Simulation summary

Sr3Ti2HfO9 (P4/mmm, tetragonal), +2.25% biaxial strain in the (001) plane, other dimensions held by PET-OMat-S (machine-learned potential) → E_strain 15.38 meV per atom, mean in-plane stress σ_∥ (positive = tensile) 7.954 GPa
H2Sb2HfO6 (P-3m1, trigonal) by PBE+D3(BJ) → calculated E_gap 2.96 eV
Ca2ZrSnO6 (Pmm2, orthorhombic) by SevenNet-l3i5 (machine-learned potential) → frequency of the lowest Γ-point optical mode (negative values denote imaginary frequencies) 32.85 cm^-1
Sr2OS (R-3m, rhombohedral) by PBE+D3(BJ) → CBM effective mass 0.44 mₑ
ordered Sn0.5Ge0.5Se0.75Te0.25 (Pm, monoclinic), +0.75% biaxial strain in the (001) plane by rev-vdW-DF2 → calculated lowest direct band-gap energy E_dir 0.535 eV
ordered PbZr0.5Ti0.5O3 (Pmm2, orthorhombic) by r²SCAN0 → calculated lowest direct band-gap energy E_dir 4.753 eV
cubic perovskite CaHfO3 (Pm-3m), at 8 GPa by rVV10 (remark: doubtful) → directionally averaged hole effective mass (harmonic mean) 1.221 mₑ
PbLaAlO4 (I4mm, tetragonal) by DFT (PBE) → V/N 13.3 Å3/atom
In2NAs (P3m1, trigonal) by DFT (PBEsol) → electronic DOS in a window of about ±0.2 eV centered on the Fermi energy 0.195 states/eV per atom
purple plague (AuAl2) (Fm-3m), +1.6% uniaxial strain along [001], other dimensions held by PBE+D3(BJ) → electronic DOS in a window of about ±0.2 eV centered on the Fermi energy 0.304 states/eV per atom, average v_F 10.87 10⁵ m/s, E_strain 2.007 meV per atom, applied uniaxial stress (σ > 0 for tension) 2.250 GPa
AlGa3P4 (P-43m), +2.4% biaxial strain in the (001) plane, other dimensions held by DFT (PBEsol) → static dielectric constant ε_0 12.8
InGa3Al2N6 (P3m1, trigonal) by DFT (PBE) → calculated lowest direct band-gap energy E_dir 0.905 eV
GeCrTe3 (R-3), -1% biaxial strain in the (0001) plane by PBE+D3(BJ) → lattice strain Δd/d_0 of the (0001) planes 1.078 %
SrCeO3 (P3m1, trigonal), -4.5% biaxial strain in the (0001) plane, other dimensions held by hybrid DFT (HSE06) → calculated lowest direct band-gap energy E_dir 3.822 eV
WSe2, atomically thin sheet by DFT (PBE) → calculated E_gap 1.68 eV
Na2Pt (P63/mmc, hexagonal) by DFT (PBEsol) → compression modulus 34 GPa
In2AlN3 (P3m1, trigonal), +2% biaxial strain in the (0001) plane, other dimensions held by DFT (PBE) → E_strain 10.18 meV per atom, mean in-plane stress σ_∥ (positive = tensile) 5.983 GPa
ordered AlP0.75As0.25 (Pmm2, orthorhombic) by DFT (r2SCAN) → CBM effective mass 0.31 mₑ
Ti2MoN3 (P-3m1, trigonal) by SevenNet-0 (machine-learned potential) → C44 125.7 GPa
ordered Hf0.8Ti0.2C (Immm, orthorhombic), -1.6% biaxial strain in the (100) plane by DFT (PBEsol) → V/N 11.5 Å3/atom
PdNi6 (Immm, orthorhombic), -0.8% biaxial strain in the (010) plane by MEAM (force field) → E_strain 1.004 meV per atom, mean in-plane stress σ_∥ (positive = tensile) -1.766 GPa
beta-MgCl2 (P-3m1, trigonal) by rev-vdW-DF2 → volumetric mass density 2.388 g/cm^3, average nearest-neighbour interatomic distance 2.506 Å, a 3.629 Å, lattice constant c 5.804 Å, ⟨d_NN⟩ (Mg site, 6-fold coordination) 2.506 Å; vs measured: a = 3.641, c = 5.927 Å (diffraction); MgCl2 (R-3m): density 2.33 g/cm³ (298 K)
TaP (I41md, tetragonal) by PET-OMat-S (machine-learned potential) → modulus of rigidity (Hill average) 116.5 GPa, Young's modulus (Voigt–Reuss–Hill average) 294.4 GPa, C11 345.2 GPa, C12 164.8 GPa, C13 138.9 GPa, C33 299.2 GPa
hcp Sc (P63/mmc, hexagonal), at 6 GPa by DFT (PBE) → frequency of the lowest Γ-point optical mode (negative values denote imaginary frequencies) 137.8 cm^-1